Computed values

Within PET-MAD-S 1.6 (machine-learned potential), SbSO (I4/mmm, #139) (under uniaxial strain of -1% in the [110] direction) is found to have an atomic volume of 17.4 Å^3/atom. LaRuIrB₂ (I4̄m2, #119) was studied in HSE06, where its atomic volume equals 15.7 Å^3/atom. HgPbSe (P3m1, #156) was studied in optPBE-vdW (remark: doubtful: it relaxed to a cell whose proportions differ from the given one's by over 8%), where its atomic volume equals 33.3 Å^3/atom. ScInO₃ (P6₃/mmc, #194) was studied in r²SCAN, where its atomic volume equals 12.9 Å^3/atom. TiHf₃S₅Se₃ (P3m1, #156) was studied in rVV10, where its atomic volume equals 23.4 Å^3/atom. Within r²SCAN, scheelite-type ZrGeO₄ is found to have an atomic volume of 10.5 Å^3/atom. In experiments on ZrGeO4 (I41/a), the volume is 10.41 Å³/atom (diffraction). Ag₂InAlSe₄ (I4̄, #82) was studied in PBEsol, where its atomic volume equals 25.6 Å^3/atom. NaAlSe₂S (Cm, #8) was studied in rSCAN, where its atomic volume equals 23.7 Å^3/atom. Ca₂Ag₃Ga (Cm, #8) was studied in HSE06, where its atomic volume equals 23.2 Å^3/atom. Cd₂Sn₂As₃Sb (C2, #5) was studied in r²SCAN, where its atomic volume equals 29.9 Å^3/atom. ScInAl₂N₄ (P2/m, #10) (-1% (001) biaxial strain) was studied in r²SCAN, where its atomic volume equals 10.0 Å^3/atom. AgReO4 (I-4) was studied in MACE-MPA-0 (machine-learned potential), where its atomic volume equals 33.5 Å^3/atom. When AgReO4 (I41/a) is measured, the volume is 14.18 Å³/atom (297 K, diffraction).